* delta-GaSe (space group P63mc), sheet, 1 layer: LDA ionization energy 6.08 eV; vs experiment: GaSe (P-6m2): ionisation energy = 5.4 eV (ultraviolet photoemission in ultrahigh vacuum)
* CuPt-ordered GaAlAs$_2$ (space group R3m): HSE06@PBE calculated largest energy gap near the Fermi level 1.930 eV, calculated energy gap between occupied and unoccupied states 1.930 eV
* D022 titanium trialuminide: PBE length of lattice vector a 3.846 angstrom, lattice constant c 8.613 angstrom, crystallographic density D$_x$ 3.358 g cm⁻³, nearest-neighbor distance averaged over all atoms 2.719 angstrom, minimum distance between any two atoms 2.719 angstrom; vs experiment: a = 3.854, c = 8.584 Å (diffraction), density = 3.4 g/cm³
* titanium disilicide (TiSi$_2$), film with its surfaces parallel to the (001) planes, ~7 Å thick, outermost Si replaced by Ni: PBEsol work function Φ 4.00 eV
* tetragonal LaSiGeTaO$_8$ (space group I$\bar{4}$m2): PBEsol transverse wave speed c$_T$ in a polycrystalline solid 3.441 km/s, elastic Debye temperature θ$_D$ 499.9 K
* lithium-intercalated graphite (LiC$_6$), (10$\bar{1}$0) slab, 11.2 Å thick: optB88-vdW (remark: doubtful: it includes the strain energy of another functional's geometry) surface energy per unit area 3.92 J/m^2
* rhombohedral Y$_2$Sc$_2$AlN$_5$ (space group R3m): PBEsol enthalpy of formation -1.74 eV/atom
* MgZn5O6 (space group R3), neutral Zn vacancy (site 1 of 3), 24-atom cell, from the pure elements: PW91 (remark: doubtful: it includes the strain energy of another functional's geometry) defect formation enthalpy ΔH$_f$ 6.08 eV
* cubic Laves phase CaPd$_2$, point defect Va$_{\mathrm{Ca}}$ (q = 0), Pd-rich environment, 24 atoms per supercell: PBEsol defect formation enthalpy ΔH$_f$ 0.29 eV
* Ge2TeSe (space group Pm): PBE (remark: doubtful: the gap is so narrow that the bands may be crossed or inverted) calculated bandgap 0.09 eV
* CdS (space group P63mc), (10-10) surface, 10.9 Å film: PBE ionization energy 5.77 eV; vs experiment: CdS (phase not stated): ionisation energy = 7.26 eV (photothreshold)
* zinc-blende GaP (space group F-43m), (110) surface, 15.4 Å film: PBE+D3(BJ) electron affinity χ 4.13 eV; vs experiment: electron affinity = 3.74 eV ((110) face, photoemission ionisation energy less the band gap)
* monoclinic Al$_2$PSb (space group Cm), (0 1 0) slab, 6.2 Å thick: LDA (remark: doubtful: it includes the strain energy of another functional's geometry) surface energy per unit area 0.88 J/m^2
* monoclinic Pt$_2$GeSi (space group P2$_1$/m): r²SCAN+rVV10 enthalpy of formation -0.58 eV/atom
* InScO3 (space group P63/mmc), neutral O vacancy (4-fold site), 30-atom cell, from the pure elements: SevenNet-l3i5+D3(BJ) (machine-learned potential) defect formation enthalpy ΔH$_f$ 4.92 eV
* monoclinic HZO (HfZrO$_4$) (space group P2$_1$): LAK (remark: doubtful: it includes the strain energy of another functional's geometry) enthalpy of formation -3.86 eV/atom